- NiPbTh (No. 216): DFT (PBEsol) volume 24 Å^3/atom
- AlTi$_5$Zn$_4$ (No. 123): r2SCAN meta-GGA volume 16 Å^3/atom
- Au$_2$Mg$_3$Ni (No. 123): DFT (PBEsol) volume 16 Å^3/atom
- HgZn3S2Se2 (Pmm2): HSE06 hybrid DFT volume 23 Å^3/atom
- Mg2Ta2O7 (P-1): HSE06 hybrid DFT volume 13 Å^3/atom
- Au$_5$Mo (No. 38): HSE06 hybrid DFT (remark: doubtful) volume 17 Å^3/atom
- Pt4I3Br9 (P1): r2SCAN meta-GGA volume 30 Å^3/atom
- InLuO$_3$ (No. 63): HSE06 hybrid DFT volume 12 Å^3/atom
- Ba2Mn2Al5In (I4/mmm): PET-OMat-S (machine-learned potential) volume 23 Å^3/atom
- YScSb2 (Pmmn): PET-MAD-S 1.6 (machine-learned potential) volume 28 Å^3/atom
- CaSeSr$_5$Te$_5$ (No. 8): r2SCAN meta-GGA volume 36 Å^3/atom
- BiSe$_2$ (No. 12): HSE06+D3 volume 28 Å^3/atom
- PdGeSe4 (P2/m): r2SCAN+D3(BJ) volume 22 Å^3/atom
- In$_2$MgO$_6$Si (No. 87): LAK volume 10 Å^3/atom
- As$_2$AuPd$_4$Sn (No. 71): PET-MAD-S 1.6 (machine-learned potential) volume 17 Å^3/atom
- Al$_2$BaLaO$_6$ (No. 123): r2SCAN meta-GGA volume 11 Å^3/atom
- CoSnTi$_4$ (No. 124): r2SCAN+rVV10 volume 17 Å^3/atom
- B$_8$CrW (No. 47): DFT (PBEsol) volume 8 Å^3/atom
- Al$_2$GeNi$_4$Si$_5$ (No. 1): r2SCAN meta-GGA volume 13 Å^3/atom
- GaLa$_2$Ni$_2$ (No. 65): PET-OMat-S (machine-learned potential) volume 22 Å^3/atom
- FeLaSi$_3$ (No. 107): r2SCAN meta-GGA volume 17 Å^3/atom
- macedonite (O$_3$PbTi): MACE-MPA-0 (machine-learned potential) volume 14 Å^3/atom; vs measured: volume 12.66 Å³/atom (90 K, diffraction)
- wolframite-type FeO$_4$W: DFT (PBEsol) volume 11 Å^3/atom; vs measured: volume 11.31 Å³/atom (diffraction)
- Ni2AuCu (I-4m2): r2SCAN meta-GGA (remark: doubtful) volume 13 Å^3/atom
- Au$_4$CaP$_2$ (No. 136): r2SCAN meta-GGA volume 19 Å^3/atom
- BrCl$_5$HOs (No. 8): DFT-LDA (remark: doubtful) volume 19 Å^3/atom
- Ca2ScBiO6 (P21/c): r2SCAN meta-GGA volume 13 Å^3/atom
- BSe (P-3m1): r2SCAN+D4 volume 17 Å^3/atom
- GaH$_6$Na$_3$ (No. 225): HSE12s volume 12 Å^3/atom
- AsBe$_4$N$_6$Sb (No. 8): r2SCAN meta-GGA volume 9 Å^3/atom
- Ba$_3$MoO$_6$ (No. 148): DFT (PBEsol) volume 18 Å^3/atom
- Zr4SeS7 (R3m): PET-OMAD-S (machine-learned potential) volume 23 Å^3/atom